DFT results

| crystal | space group | case | theory | remark | result | measured |
|---|---|---|---|---|---|---|
| Ba2HFBr2 | P-4m2 | - | r2SCAN | without LO-TO splitting | highest zone-center phonon frequency 816 cm-1 | - |
| Sn5GeSi3C3 | Cm | - | HSE06 | - | density of states within about 0.4 eV of the Fermi level 0.053 states/eV per atom; energy of mixing from Ge2SiC and Sn2SiC in the R3m structure -45.68 meV/atom | - |
| tantala | Cmmm | +2.4% biaxial strain in the (010) plane, other dimensions held | r2SCAN | - | lowest optical phonon at the zone centre (negative if imaginary) -243.7 cm⁻¹; mean electronic relative permittivity 5.033; long-wavelength refractive index (mean over directions) 2.243 | unstrained Ta2O5 (phase not stated): electronic permittivity 4.84 (refractive index squared), refractive index 2.24 (single crystal, at 514.5 nm) |
| TaHfAsP | P63mc | - | PBEsol | - | density of states within about 0.2 eV of the Fermi level 0.389 states/eV per atom; shear modulus (Hill average) 88.26 GPa; Young's modulus (Hill average) 224.7 GPa; elastic constant C11 240.7 GPa; elastic constant C12 114.1 GPa; elastic constant C13 129.3 GPa | - |
| K5AuO2Se | P4/mmm | on the lattice of K5AuO2Te | r2SCAN | - | lowest optical phonon at the zone centre (negative if imaginary) 54.56 cm⁻¹ | - |
| SnAlAgS4 | I-4 | +1.6% biaxial strain in the (001) plane | PBEsol | - | lowest optical phonon at the zone centre (negative if imaginary) 57.24 cm⁻¹; mean electronic relative permittivity 6.799; long-wavelength refractive index (mean over directions) 2.607; birefringence (extraordinary less ordinary index) -0.072 | - |
| K2GeBr4 | C2/m | -0.5% biaxial strain in the (001) plane | BEEF-vdW | - | volume 34.0 Å³/atom | - |
| SnLiKS2 | C2/m | - | HSE06 | - | calculated band gap 2.37 eV | - |
| InGeCrF6 | P3 | on the lattice of InSnCrF6 | HSE06 | - | largest spin moment on one atom 2.578 μB | - |
| Cu3Au-type CdPt3 | - | - | HSE06 | - | lowest optical phonon at the zone centre (negative if imaginary) 115.0 cm⁻¹ | - |
| LiVI3 | P63/mmc | - | r2SCAN | not the ground state | volume 37.3 Å³/atom | - |
| CuSrO6I | P312 | - | optB88-vdW+U | - | net magnetic moment 0.22 μB/atom | - |
| Li4K4TeSe3 | Pm | - | PET-OMAD-S (machine-learned potential) | - | bulk modulus 23 GPa | - |
| Ca2BaTe3 | P-3m1 | - | PBEsol | - | volume 34.6 Å³/atom | - |
| PdBa2O4 | Cmmm | - | SevenNet-l3i5 (machine-learned potential) | - | formation energy -1.58 eV/atom | - |
| GaAl3AsP3 | P3m1 | - | r2SCAN | - | formation energy -0.66 eV/atom | - |
| ZrHfSr2O6 | I4/m | - | HSE06 | doubtful: it includes the strain energy of another functional's geometry | energy of mixing from SrHfO3 and SrZrO3 in the I4/mcm structure -0.029 meV/atom | - |
| ZrGeO4 | Cmmm | +1.5% biaxial strain in the (001) plane | GAM | - | volume 11.8 Å³/atom | unstrained ZrGeO4 (I41/a): volume 10.41 Å³/atom (diffraction) |
| Ca2CN2F2 | P-3m1 | - | PBEsol | without LO-TO splitting | highest zone-center phonon frequency 2151 cm-1 | - |
| PtPdTi6 | Pm-3 | +2.25% biaxial strain in the (110) plane | HISS | - | density of states within about 0.2 eV of the Fermi level 0.726 states/eV per atom; energy relative to the unstrained cell 8.234 meV/atom; mean in-plane stress, positive in tension 3.571 GPa | - |
| AlCaBa2 | P4mm | on the lattice of Sr2CaAl | PBEsol | - | resistivity times mean free path, ρλ (in the basal plane) 15.77 10⁻¹⁶ Ω m²; resistivity times mean free path, ρλ (along c) 37.09 10⁻¹⁶ Ω m² | - |
| HfCaSb2 | Cm | - | PBEsol | - | calculated band gap 0.00 eV | - |
| Zn3Be2SSe4 | R3m | at 6 GPa | r2SCAN0 | - | calculated smallest direct gap 4.357 eV | - |
| MgCa2BaSi2O8 | P-3 | - | HSE06+BSE | - | refractive index at 589 nm with excitons 1.879 | - |